Calculated properties

DFT-r2SCAN predicts that willemite-II Si<sub>3</sub>N<sub>4</sub> (+3% biaxial strain parallel to (111), zero out-of-plane strain) has an orientationally averaged electronic relative permittivity ε<sub>r</sub>,∞ of 4.543. As measured, unstrained Si3N4 (P63/m) has an electronic permittivity of 4.
PBEsol+D3(BJ) predicts that zinc-blende ZnS [F-43m] has an orientationally averaged electronic relative permittivity ε<sub>r</sub>,∞ of 6.091, a directionally averaged long-wavelength refractive index of 2.468 and an extraordinary minus ordinary refractive index of 0.000. Experiment gives ZnS (F-43m) an electronic permittivity of 5.14 (zincblende) and a refractive index of 2.34 (at 671 nm). Experiment gives ZnS (wurtzite, P63mc) a size of the birefringence of 0.004 (single crystal, at 1400 nm).
PBE+D3(BJ) predicts that elpasolite K<sub>2</sub>NaAlF<sub>6</sub> has an orientationally averaged electronic relative permittivity ε<sub>r</sub>,∞ of 1.967, a directionally averaged long-wavelength refractive index of 1.403 and an extraordinary minus ordinary refractive index of 0.000. In the lab, it shows a refractive index of 1.376 (at 589 nm).
DFT-PBE predicts that InAlN2 [P3m1] (+1% uniaxial strain along [0001]) (remark: doubtful) has an orientationally averaged electronic relative permittivity ε<sub>r</sub>,∞ of 6.715.
PBEsol+D3(BJ) predicts that zinc-blende AlP [F-43m] has an orientationally averaged electronic relative permittivity ε<sub>r</sub>,∞ of 8.336, a directionally averaged long-wavelength refractive index of 2.887 and an extraordinary minus ordinary refractive index of 0.000. Measurements on it find an electronic permittivity of 7.5 (sphalerite, derived from refractive index measurements) and a refractive index of 3 (zincblende, 298 K).
DFT-PBEsol predicts that 3C-SiC [F-43m] has an orientationally averaged electronic relative permittivity ε<sub>r</sub>,∞ of 7.057, a directionally averaged long-wavelength refractive index of 2.656 and an extraordinary minus ordinary refractive index of 0.000. Experimentally, SiC (F-43m) has an electronic permittivity of 6.38 (3C, infrared transmission) and a refractive index of 2.65 (cubic, at 589 nm). Experimentally, SiC (6-layer polytype, P63mc) has a size of the birefringence of 0.043 (at 589 nm, Thibault's sodium-light value).
DFT-PBEsol predicts that NaMgAs [P4/nmm] ((001) in-plane biaxial strain of -0.75%) (remark: doubtful) has an orientationally averaged electronic relative permittivity ε<sub>r</sub>,∞ of 8.238.
DFT-PBEsol gives antiferrodistortive SrTiO<sub>3</sub> an orientationally averaged electronic relative permittivity ε<sub>r</sub>,∞ of 6.370 and a directionally averaged long-wavelength refractive index of 2.524. Measurements on SrTiO3 (cubic perovskite, Pm-3m) find an electronic permittivity of 5.1 (single crystal, ellipsometry). Measurements on SrTiO3 (cubic, Pm-3m) find a refractive index of 2.409 (at 589 nm, synthetic).